First-principles data

Pt5Cu5B2 [F-43m] by r²SCAN -> G 50.6 GPa, elastic modulus (E) 141 GPa, Poisson ratio 0.39, theoretical density 14.7 g/cm3, bulk modulus of elasticity 222 GPa, A^U 0.01
Ti3Fe2In [P4/mmm] by r²SCAN -> G 55.5 GPa, elastic modulus (E) 143 GPa, Poisson ratio 0.29, theoretical density 6.62 g/cm3, bulk modulus of elasticity 113 GPa, A^U 0.51
Nb4Ir5Al [P4/mmm] by r²SCAN -> G 121 GPa, elastic modulus (E) 317 GPa, Poisson ratio 0.31, theoretical density 14.7 g/cm3, bulk modulus of elasticity 272 GPa, A^U 0.33
Sr2Pt4Zn3Sn [P-4m2] by r²SCAN -> G 27.8 GPa, elastic modulus (E) 76.3 GPa, Poisson ratio 0.37, theoretical density 10.4 g/cm3, bulk modulus of elasticity 97.9 GPa, A^U 0.27
C12H10O16Tb2 [P-1] by r²SCAN+rVV10 -> G 23.2 GPa, elastic modulus (E) 59.9 GPa, Poisson ratio 0.29, theoretical density 3.07 g/cm3, bulk modulus of elasticity 36.4 GPa, A^U 4.5
CaAgGaF6 [P-31c] by r²SCAN -> G 14.7 GPa, elastic modulus (E) 40.1 GPa, Poisson ratio 0.36, theoretical density 4.23 g/cm3, bulk modulus of elasticity 37.6 GPa, A^U 1.6
MnPd2Au [P4/mmm] by r²SCAN -> G 58.9 GPa, elastic modulus (E) 157 GPa, Poisson ratio 0.33, theoretical density 12.5 g/cm3, bulk modulus of elasticity 156 GPa, A^U 0.97
Sc2Se3 [C2/c] by r²SCAN -> G 37.3 GPa, elastic modulus (E) 91.2 GPa, Poisson ratio 0.22, theoretical density 4.49 g/cm3, bulk modulus of elasticity 53.9 GPa, A^U 0.32; vs measured: Sc2Se3 (Sc2S3 type, orthorhombic, Fddd): density = 4.55 g/cm³ (298 K)
MgZrPd6 [P4/mmm] by r²SCAN -> G 58.9 GPa, elastic modulus (E) 157 GPa, Poisson ratio 0.33, theoretical density 10 g/cm3, bulk modulus of elasticity 159 GPa, A^U 1.4
Ta2PdSe4S2 [C2/m] by r²SCAN+rVV10 -> G 22.4 GPa, elastic modulus (E) 56.8 GPa, Poisson ratio 0.27, theoretical density 7.26 g/cm3, bulk modulus of elasticity 31.0 GPa, A^U 4.3
Ba5P4 [Pnma] by r²SCAN+rVV10 -> G 19.1 GPa, elastic modulus (E) 49.0 GPa, Poisson ratio 0.28, theoretical density 4.64 g/cm3, bulk modulus of elasticity 36.9 GPa, A^U 0.49
LaYBi [P4/nmm] by r²SCAN+rVV10 -> G 28.5 GPa, elastic modulus (E) 73.0 GPa, Poisson ratio 0.28, theoretical density 7.47 g/cm3, bulk modulus of elasticity 55.9 GPa, A^U 0.38
BaLaAg5Al5 [Pmmm] by r²SCAN -> G 43.0 GPa, elastic modulus (E) 109 GPa, Poisson ratio 0.27, theoretical density 6.32 g/cm3, bulk modulus of elasticity 78.6 GPa, A^U 0.08
K3Ta3O6(BO3)2 [P-62m] by r²SCAN -> G 65.0 GPa, elastic modulus (E) 172 GPa, Poisson ratio 0.33, theoretical density 5.54 g/cm3, bulk modulus of elasticity 165 GPa, A^U 3.2; vs measured: density = 5.61 g/cm³ (single crystal, measured density)
ScRhZn2 [Pmmn] by r²SCAN -> G 35.2 GPa, elastic modulus (E) 96.6 GPa, Poisson ratio 0.37, theoretical density 7.60 g/cm3, bulk modulus of elasticity 124 GPa, A^U 0.61
MgP4O11 [P2_1/c] by r²SCAN -> G 28.1 GPa, elastic modulus (E) 70.1 GPa, Poisson ratio 0.25, theoretical density 2.58 g/cm3, bulk modulus of elasticity 42.0 GPa, A^U 1.4
AgCrHfS4 [Cm] by r²SCAN -> G 19.7 GPa, elastic modulus (E) 52.4 GPa, Poisson ratio 0.33, theoretical density 5.46 g/cm3, bulk modulus of elasticity 45.6 GPa, A^U 7.9
BaCuO2 [Cmcm] by r²SCAN -> G 32.1 GPa, elastic modulus (E) 85.0 GPa, Poisson ratio 0.32, theoretical density 5.97 g/cm3, bulk modulus of elasticity 79.5 GPa, A^U 1.4; vs measured: BaCuO2 (Im-3m): bulk modulus = 114 GPa
C18H24CuN2O12 [P-1] by r²SCAN+rVV10 -> G 7.6 GPa, elastic modulus (E) 20.3 GPa, Poisson ratio 0.35, theoretical density 1.75 g/cm3, bulk modulus of elasticity 16.8 GPa, A^U 9.1
CuGa3As2Se2 [P-4m2] by r²SCAN -> G 38.6 GPa, elastic modulus (E) 97.9 GPa, Poisson ratio 0.27, theoretical density 5.40 g/cm3, bulk modulus of elasticity 70.6 GPa, A^U 0.54
La6BiS4 [Cmcm] by r²SCAN+rVV10 -> G 30.4 GPa, elastic modulus (E) 79.8 GPa, Poisson ratio 0.31, theoretical density 6.26 g/cm3, bulk modulus of elasticity 70.7 GPa, A^U 0.70
LiLa2RuO6 [P2_1/c] by r²SCAN -> G 59.2 GPa, elastic modulus (E) 150 GPa, Poisson ratio 0.26, theoretical density 6.51 g/cm3, bulk modulus of elasticity 101 GPa, A^U 0.48
CoPtSn4 [P4/mmm] by r²SCAN -> G 39.3 GPa, elastic modulus (E) 105 GPa, Poisson ratio 0.34, theoretical density 9.64 g/cm3, bulk modulus of elasticity 106 GPa, A^U 0.08
C16H14CdO7 [P-1] by r²SCAN+rVV10 -> G 12.9 GPa, elastic modulus (E) 33.5 GPa, Poisson ratio 0.30, theoretical density 2.11 g/cm3, bulk modulus of elasticity 19.7 GPa, A^U 6.5
Pr12Re5C15 [P-62m] by r²SCAN -> G 62.2 GPa, elastic modulus (E) 159 GPa, Poisson ratio 0.27, theoretical density 8.09 g/cm3, bulk modulus of elasticity 117 GPa, A^U 0.65
zircon-type GdVO4 by r²SCAN -> G 48.6 GPa, elastic modulus (E) 130 GPa, Poisson ratio 0.34, theoretical density 5.48 g/cm3, bulk modulus of elasticity 132 GPa, A^U 3.1; vs measured: density = 5.48 g/cm³ (zircon, single crystal), bulk modulus = 114.6 GPa (powder, ultrasonic measurements)
K4Al2Nb11O20F [I4/mmm] by r²SCAN -> G 88.0 GPa, elastic modulus (E) 222 GPa, Poisson ratio 0.26, theoretical density 5.32 g/cm3, bulk modulus of elasticity 154 GPa, A^U 0.12
BaMn(PO4)F2 [P2_1/c] by r²SCAN+U -> G 25.5 GPa, elastic modulus (E) 68.8 GPa, Poisson ratio 0.35, theoretical density 4.56 g/cm3, bulk modulus of elasticity 67.0 GPa, A^U 5.7
InSbTe3 [Pnma] by r²SCAN+rVV10 -> G 9.5 GPa, elastic modulus (E) 24.2 GPa, Poisson ratio 0.28, theoretical density 5.90 g/cm3, bulk modulus of elasticity 16.7 GPa, A^U 2.1
Cs2Cu2Sb2Se5 [P-1] by r²SCAN+rVV10 -> G 10.7 GPa, elastic modulus (E) 27.7 GPa, Poisson ratio 0.30, theoretical density 5.16 g/cm3, bulk modulus of elasticity 21.6 GPa, A^U 0.97
LaCoPdGe2 [I-4m2] by r²SCAN -> G 60.8 GPa, elastic modulus (E) 154 GPa, Poisson ratio 0.26, theoretical density 8.01 g/cm3, bulk modulus of elasticity 108 GPa, A^U 0.18
Ca2AuAs [Amm2] by r²SCAN+rVV10 -> G 28.1 GPa, elastic modulus (E) 72.5 GPa, Poisson ratio 0.29, theoretical density 6.00 g/cm3, bulk modulus of elasticity 57.3 GPa, A^U 1.1